First-principles data

phenacite-type Li2MoO4 | r²SCAN | magnetic moment per atom: 0.00 μB per atom
Cu2V2O7 in P-1 | r2SCAN+U | magnetic moment per atom: 0.00 μB per atom
Cu2BeSiTe4 in I-4 | HSEsol | magnetic moment per atom: 0.00 μB per atom
NaCl-type ScAs | r2SCAN+rVV10 | magnetic moment per atom: 0.00 μB per atom
Ba6Rh2Ag in P-31m | r²SCAN (remark: the magnetic order is undecided) | magnetic moment per atom: 0.04 μB per atom
ScGaO3 in P63/mmc | r²SCAN | magnetic moment per atom: 0.00 μB per atom
HfTeSe4 in P2/m | HSE06+D3 | magnetic moment per atom: 0.00 μB per atom
L12 FePd3 | r²SCAN | magnetic moment per atom: 1.11 μB per atom [experimental value: saturation moment per atom = 0.975 μB (Cu3Au type (L1_2))]
Ba2MgReO6 in Fm-3m | r²SCAN | magnetic moment per atom: 0.10 μB per atom [experimental value: saturation moment per atom = 0.0307 μB (2 K, magnetometry at 7 T along the easy [110] axis)]
Mg2SeS in P-4m2 | r2SCAN+rVV10 | magnetic moment per atom: 0.00 μB per atom
Cs4O in I41/amd | rev-vdW-DF2 | magnetic moment per atom: 0.00 μB per atom
SbS2 in C2/m | r2SCAN+rVV10 | magnetic moment per atom: 0.00 μB per atom